{"compound": "ordered Sc0.4In0.2Al0.4N", "space_group": "R-3m, #166", "system": "uniaxial strain ∥ [0001]: +2%, transverse dimensions constant", "method": "MACE-MPA-0 (machine-learned potential)", "remark": "without LO-TO splitting", "highest zone-center phonon [cm-1]": 646}
{"compound": "WAg", "space_group": "Pmma, #51", "method": "PBE+rVV10L", "density of states within about 0.2 eV of the Fermi level [states/eV per atom]": 0.717, "mean Fermi velocity [10⁵ m/s]": 4.318}
{"compound": "SrPbZrTiO6", "space_group": "P4mm, #99", "method": "DFT-PBEsol", "volume [Å³/atom]": 13.2}
{"compound": "LiMnAs", "space_group": "P4/nmm, #129", "system": "+0.5% equibiaxial strain in (001)", "method": "DFT-PBEsol", "volume [Å³/atom]": 16.9, "experimental value": "unstrained LiMnAs (P4/nmm): volume = 18.72 Å³/atom (diffraction)"}